Simulation summary

Task: estimate the LDA result for MgFeO2 (Pmmm).
Answer: mean atomic volume 9.1 Å³/atom

Task: estimate the GFN1-xTB (tight binding) result for B₄N₃P (Pmm2, #25) (remark: without LO-TO splitting).
Answer: highest Γ-point phonon frequency 1515 cm^-1

Task: estimate the LDA result for VTiSi₂ (Cmmm, #65) (remark: doubtful).
Answer: mean magnitude of the group velocity on the Fermi surface 3.206 10⁵ m/s

Q: What does MACE-MPA-0 (machine-learned potential) give for GeSn₂N₄ (P2₁/m, #11) (under +1.8% shear between [100] and [010])?
A: The strain energy per atom is 0.255 meV atom⁻¹ and the stress in shear is 0.323 GPa.

Q: What does AM05 give for BaPt₅ (P6/mmm, #191) (+0.5% isotropic strain within the (11-20) plane)?
A: The DOS within ~0.2 eV of EF is 0.634 states/eV per atom.

Task: estimate the rev-vdW-DF2 result for Ge₈SSe₇ (Pm, #6) (under +2.4% shear between [010] and [100]) (remark: doubtful).
Answer: direction-averaged hole mass mh (harmonic mean) 0.386 m_e

Task: estimate the GFN1-xTB (tight binding) result for a sheet of W2MoS6 (-0.5% biaxial strain in its plane).
Answer: average electron effective mass 0.50 m_e

Task: estimate the r2SCAN+D3(BJ) result for a nanosheet of AuHO₂.
Answer: lowest q = 0 optical phonon frequency ν_opt (minus sign if imaginary) 245.2 cm^-1

Task: estimate the PBEsol result for GeSiO₄ (P2, #3) (-0.5% strain applied along the [001] axis).
Answer: strain energy per atom 0.029 meV atom⁻¹ and uniaxial stress (tension positive) -0.277 GPa

Task: estimate the rev-vdW-DF2 result for BP (boron phosphide) (P-6m2, #187).
Answer: unit-cell parameter a 3.210 Å, c lattice constant 7.156 Å, density 2.173 g/cm3 and avg. NN distance rNN 1.853 Å
In the lab, BP (cubic, F-43m) shows a density of 2.97 g/cm³ (theoretical density).

Task: estimate the r²SCAN result for CsCl-type rhodium aluminide (under an applied pressure of 5 GPa).
Answer: mean atomic volume 12.9 Å³/atom

Task: estimate the GFN1-xTB (tight binding) result for W (tungsten).
Answer: B0 284 GPa
Measurements on it find a bulk modulus of 299 GPa (single crystal, from elastic constants).

Q: What does PBE give for SnCd2S3 (I4/mmm)?
A: The mean atomic volume is 22.0 Å³/atom.

Task: estimate the PBEsol result for TiWO₅ (Amm2, #38).
Answer: DOS within ~0.2 eV of EF 0.108 states/eV per atom

Q: What does r2SCAN+D3(BJ) give for Sb3TeSe2 (P-3m1) (remark: doubtful: it includes the strain energy of another functional's geometry)?
A: The enthalpy of formation is -0.15 eV atom⁻¹.

Task: estimate the PBEsol result for LiAlF₄ (lithium tetrafluoroaluminate) (Cmmm, #65).
Answer: density 3.077 g/cm3, avg. NN distance rNN 1.828 Å, unit-cell parameter a 6.177 Å, cell length b 6.715 Å, c lattice constant 2.860 Å and average of the 8 shortest interatomic distances from the Li site 2.230 Å

Task: estimate the PBE result for MgCdSTe (R3m, #160) (+0.5% isotropic strain within the (11-20) plane).
Answer: strain energy per atom 0.253 meV atom⁻¹ and mean in-plane normal stress in the tension-positive convention 0.358 GPa

Task: estimate the SCAN result for TiCrC (R3m, #160).
Answer: calculated bandgap 0.00 eV

Q: What does PBEsol give for CdBe₄S₅ (R3m, #160) (remark: doubtful)?
A: The average electron effective mass is 0.59 m_e.

Task: estimate the rSCAN result for alpha-diselenium dibromide (+1.6% biaxial strain parallel to (010), zero out-of-plane strain).
Answer: calculated min. direct gap 1.548 eV

Q: What does MACE-MPA-0 (machine-learned potential) give for YGa₃N₄ (R-3m, #166)?
A: The enthalpy of formation is -0.34 eV atom⁻¹.

Task: estimate the PBE+D3(BJ) result for BiSb₃Se₃Te₃ (R3m, #160).
Answer: enthalpy of formation -0.22 eV atom⁻¹

Task: estimate the r²SCAN result for La3AgSiS7 (P63) (-0.75% uniaxial strain along [0001]).
Answer: unit-cell parameter a 10.51 Å, c lattice constant 5.776 Å, density 4.672 g/cm3, avg. NN distance rNN 2.429 Å, minimum first-shell distance around S 2.097 Å and d_max from S to its first coordination shell 2.446 Å
In experiments on unstrained La3AgSiS7 (hexagonal, P63), a = 10.39 Å.

Task: estimate the revPBE result for WMo (Cmmm).
Answer: enthalpy of formation -0.01 eV atom⁻¹

Q: What does PBE give for CaSO4 (F-43m) (+2% uniaxial strain along [111])?
A: The mean atomic volume is 25.9 Å³/atom.
Measurements on unstrained CaSO4 (Cmcm) find a volume of 12.73 Å³/atom (diffraction).

Q: What does r²SCAN give for CsCl-type RbI (Pm-3m) (+2% biaxial strain in the (001) plane)?
A: The strain energy per atom is 3.037 meV atom⁻¹ and the mean in-plane normal stress in the tension-positive convention is 0.623 GPa.

Task: estimate the r²SCAN result for GaB₂N₂Sb (Cm, #8) (under an applied pressure of 4 GPa).
Answer: calculated bandgap 0.00 eV

Q: What does r²SCAN give for Nb₃As (Pm-3n, #223)?
A: The calculated bandgap is 0.00 eV.
When Nb3As (Ti3P type, P42/n) is measured, the band gap is 0 eV (a metal, no gap).

Q: What does PBEsol give for MgZn₂O₃ (Cm, #8) (+3.6% isotropic strain within the (100) plane)?
A: The direction-averaged hole mass mh (harmonic mean) is 0.637 m_e, the strain energy per atom is 16.83 meV atom⁻¹ and the mean in-plane normal stress in the tension-positive convention is 6.448 GPa.

Q: What does LDA give for rhombohedral Ba₂BiTaO₆?
A: The calculated bandgap is 2.49 eV.
Experimentally, Ba2BiTaO6 (R-3) has a band gap of 3.2 eV (film, 40 nm, optical absorption).

Task: estimate the PBE result for InGaO₃ (R32, #155) (remark: doubtful).
Answer: direction-averaged hole mass mh (harmonic mean) 2.111 m_e

Task: estimate the PBEsol result for Al₄P₂AsSb (Pmm2, #25) (+2% strain applied along the [010] axis).
Answer: mean atomic volume 23.3 Å³/atom